Calculated properties

Crystal; Symmetry; Case; Functional; Remark; Result; experimental value
N8Si3Zr3; R3; -; TPSS; -; directionally averaged hole effective mass (harmonic mean) 1.555 m₀; -
MnTe (manganese(II) telluride); Cmcm; uniaxial strain ε = +2.4% along [010]; r²SCAN; -; net spin moment 0.00 μB per atom; -
Ag3AsLi3N; P3m1; -; MACE-MPA-0 (machine-learned potential); -; V/N 15.5 Å^3/atom; -
InNiPt2; C2/m; -; rSCAN; -; calculated energy band gap 0.00 eV; -
AgIn2Sn2; I4/mmm; -; PBE+D3(BJ); -; density of states within about 0.2 eV of the Fermi energy 0.411 states/eV per atom; -
R8 germanium; R-3; biaxial ε∥ = -1.5%, (11-20) plane; GGA-PBEsol; -; "density of states within about 0.2 eV of the Fermi energy 0.130 states/eV per atom; strain energy Es 3.911 meV/atom; average in-plane stress (tensile positive) -2.021 GPa"; -
Cd2MgO4Zn; P3m1; -; SevenNet-0 (machine-learned potential); -; "VRH shear modulus G 24.82 GPa; Hill-averaged Young's modulus 68.86 GPa; elastic stiffness coefficient c11 134.5 GPa; elastic stiffness coefficient c12 81.44 GPa; elastic stiffness coefficient c13 81.67 GPa; elastic stiffness coefficient c33 160.3 GPa"; -
GeO8Si2Sn; Imm2; -; r2SCAN+D3(BJ); doubtful: it includes the strain energy of another functional's geometry; E_f -2.36 eV atom⁻¹; -
Hg2MnS3; I-4m2; -; optB86b-vdW; -; largest local magnetic moment (spin contribution) 3.968 μ_B; -
beta-trilithium phosphate; -; -; r²SCAN; -; "lowest optical phonon frequency at Γ (imaginary shown as negative) 163.6 1/cm; direction-averaged optical dielectric constant 2.443; directionally averaged long-wavelength refractive index 1.563"; refractive index = 1.55 (at 589 nm, least principal value, optical mineralogy)
CdHgBr4; P-4m2; +1.5% biaxial strain in the (001) plane, other dimensions held; PBE+D3; -; "strain energy Es 1.725 meV/atom; average in-plane stress (tensile positive) 0.527 GPa"; -
SrSnO3 (strontium tin oxide); Imma; uniaxial strain ε = +1.6% along [100]; GGA-PBE; -; calculated energy band gap 1.52 eV; unstrained SrSnO3 (Pnma): optical gap = 4.1 eV (roughly, an indirect gap, at an unstated temperature)
La2O6PbSn; P4/mmm; -; GGA-PBE; doubtful; density of states within about 0.2 eV of the Fermi energy 0.670 states/eV per atom; -
C3Fe17Sc2; R-3m; -; WC; -; calculated energy band gap 0.00 eV; -
GeNiSiTi; Pm; biaxial ε∥ = +0.8%, (001) plane; GGA-PBE; -; calculated energy band gap 0.00 eV; -
CrHg2O4; I4/mmm; -; GGA-PBEsol; -; net spin moment 0.14 μB per atom; -